Simulation summary

crystal, symmetry, system, functional, remark, result, measured
ThSi2-type BaGe2, I41/amd, -, revPBE, -, E_f -0.5 eV/atom, -
Bi₇O₅F₁₁, C2, with r2SCAN cell and atomic positions, "G₀W₀@r2SCAN, plus r2SCAN's shift by spin-orbit coupling", -, theoretical Eg^dir 5.49 eV, band gap = 4.05 eV (UV-vis diffuse reflectance)
LaVI5O16, P21/c, -, PBE+D3, -, V spin moment 0.65 μB, -
iridarsenite (iridium diarsenide), -, -, LAK, -, cell parameter a 6.156 Å; cell parameter along the b axis 6.161 Å; cell length c 6.247 Å; unit-cell angle β 112.49 °, "a = 6.055, b = 6.072, c = 6.159 Å (powder, on the paper's own axes)"
CsSmGeSe₄, P2₁2₁2₁, geometry from r2SCAN plus rVV10 nonlocal correlation, B3LYP, 4f levels left out, theoretical Eg 2.9 eV, band gap = 2.2 eV
filled skutterudite PrFe₄P₁₂, -, -, HSE06 hybrid DFT, -, cell parameter a 7.751 Å, "a = 7.812 Å (single crystal, 300 K, synchrotron X-ray azimuthal scan)"
YAg, Pm3̄m, -, r2SCAN+rVV10, -, crystal cohesive energy 4.07 eV/atom, -
sulvanite Cu₃VS₄, P4̄3m, -, LAK, -, volume 20 Å³/atom, volume = 19.59 Å³/atom (diffraction)
CaMg₂Bi₂, P3̄m1, geometry from r2SCAN plus rVV10 nonlocal correlation, QSGW with the vertex, -, theoretical Eg^dir 1.45 eV, -
Tl₂CdSnSe₄, I4̄2m, -, "HSE06, corrected for spin-orbit coupling", -, theoretical Eg 1.1 eV, band gap = 1.39 eV (optical)
(NH4)6Sb4(SO4)3F12, P3, -, RPBE, it relaxed far from the starting structure, optical dielectric constant 2.32, -
CuCrO2, R-3m, -, r2SCAN meta-GGA, -, Cr spin moment 2.41 μB, "ordered moment = 2.8 μB (for Cr, give or take 0.2, the largest moment of an elliptical helix, at 5 K, by neutron diffraction, on a single crystal)"